Calculated properties

- ZrSi$_{4}$Ge$_{5}$ in Imm2, #44: SevenNet-0 (machine-learned potential) atomic volume 23 Å3/atom
- Cd$_{2}$SO in P4/mmm, #123, +0.5% biaxial strain in the (110) plane: DFT (r2SCAN) atomic volume 17 Å3/atom
- SiO$_{2}$ in P6$_{2}$22, #180, -4.5% uniaxial strain along [1-100]: DFT-PBEsol atomic volume 14 Å3/atom [experiment: unstrained SiO2 (P6222): volume 13.23 Å³/atom (diffraction)]
- W3MoS3Se5 in Cm, -0.8% biaxial strain in the (100) plane: GFN1-xTB (tight binding) atomic volume 18 Å3/atom
- SrAu$_{2}$ in P6/mmm, #191, -1% biaxial strain in the (0001) plane: PET-OMAD-S (machine-learned potential) atomic volume 24 Å3/atom [experiment: unstrained SrAu2 (Imma): volume 24.15 Å³/atom (diffraction)]
- InScAsCl in R3m, at 4 GPa: r²SCAN+rVV10 atomic volume 26 Å3/atom
- gamma-Li$_{3}$PO$_{4}$: DFT-PBEsol atomic volume 10 Å3/atom [experiment: volume 9.89 Å³/atom (diffraction)]
- SrSn$_{2}$Si$_{2}$ in P$\bar{3}$m1, #164, +2.25% uniaxial strain along [0001]: PET-OMAD-S (machine-learned potential) atomic volume 26 Å3/atom
- CaH2GeO4 in I-42d, at 6 GPa: optB88-vdW atomic volume 10 Å3/atom
- B4 MgO, +2.25% biaxial strain in the (0001) plane: rigid-ion Morse (force field) (remark: doubtful: it relaxed to a cell whose proportions differ from the given one's by over 8%) atomic volume 11 Å3/atom [experiment: unstrained MgO (Fm-3m): volume 9.34 Å³/atom (diffraction)]
- half-Heusler YPtSb: PET-OMat-S (machine-learned potential) atomic volume 24 Å3/atom [experiment: volume 23.05 Å³/atom (diffraction)]
- KNO3 in Pmmn, started as P21/m: PET-MAD-S 1.6+D3(BJ) (machine-learned potential) atomic volume 13 Å3/atom [experiment: KNO3 (R3m): volume 15.53 Å³/atom (298 K, diffraction)]
- Pt$_{5}$PdGe$_{2}$Si in Amm2, #38: MACE-MPA-0 (machine-learned potential) atomic volume 15 Å3/atom
- Mg$_{2}$LiPd$_{3}$In$_{2}$ in P$\bar{4}$m2, #115: DFT-PBE atomic volume 17 Å3/atom
- Ta$_{2}$NbSi$_{6}$ in C222, #21, +1% biaxial strain in the (001) plane: SevenNet-l3i5 (machine-learned potential) atomic volume 15 Å3/atom
- graphite (C) in P6$_{3}$/mmc, #194: rev-vdW-DF2 atomic volume 9 Å3/atom [experiment: volume 8.82 Å³/atom (diffraction)]